## Sc$_{4}$Sb$_{2}$GeP in #164
hybrid DFT (HSE06) results
volume per atom: 22 Å3/atom

## Au$_{5}$NiP in #123
DFT (LDA) results
volume per atom: 16 Å3/atom

## CsGeO6Cl in P312, -1.6% uniaxial strain along [11-20]
hybrid DFT (HSE06) results
calculated energy gap: 4.3 eV

## beta-SnS in Cmcm, +3% biaxial strain in the (001) plane
DFT (PBEsol) results
volume per atom: 24 Å3/atom
observed: unstrained SnS (Pnma): volume 24.19 Å³/atom (diffraction)